Calculations on Sn₃Hf₂S₆Se₄ in P3m1, no. 156 with HSE06+D3 yield a computed min. direct gap of 2.026 eV and a directional harmonic mean hole mass ⟨1/m_h*⟩⁻¹ of 0.332 mₑ.
Calculations on Ta₂SrPb₃S₉ in P3̄m1, no. 164 with GW (G0W0@r2SCAN) yield a computed min. direct gap of 1.449 eV.
With HSEsol, we obtain for C3S8 in P-1 a computed min. direct gap of 2.684 eV and a directional harmonic mean hole mass ⟨1/m_h*⟩⁻¹ of 1.818 mₑ.
Calculations on AgCuSbO₃ in Pc, no. 7 (under an applied pressure of 10 GPa) with r2SCAN50+SOC yield a computed min. direct gap of 5.635 eV.
Calculations on GaAlO₃ in C2/c, no. 15 ((001)-plane biaxial strain: -1.6%) with r²SCAN yield a computed min. direct gap of 4.017 eV. When GaAlO3 (alloy, R-3c) is measured, the band gap is 6.45 eV (film, XPS energy-loss onset).
With HSE06+D3(BJ), we obtain for C₈H₇BrO₂Ru in P1̄, no. 2 a computed min. direct gap of 3.835 eV.
With evGW0@r2SCAN, we obtain for CdSnMg₂Se₄ in C2/m, no. 12 a computed min. direct gap of 2.359 eV.
Calculations on Be₃Pb₃S₂Se₄ in Cm, no. 8 with HSE06 yield a computed min. direct gap of 2.042 eV.
Calculations on BTe in Fmm2 (+3.38% shear strain between [010] and [100]) with HSE06 (remark: doubtful: the k-points may have missed a band edge, or a crossing of bands) yield a computed min. direct gap of 3.138 eV.
Calculations on Ti₂ZrBa₃O₉ in Amm2, no. 38 (under an applied pressure of 3 GPa) with HSE06 yield a computed min. direct gap of 3.663 eV.
With HSE06, we obtain for AlInNa₂Se₄ in I4̄, no. 82 a computed min. direct gap of 3.001 eV and a directional harmonic mean hole mass ⟨1/m_h*⟩⁻¹ of 0.635 mₑ.
With WC, we obtain for zinc-blende ZnSe in F-43m (started as zinc blende) a computed min. direct gap of 1.171 eV. Experimentally, it has a band gap of 2.58 eV (298 K, direct).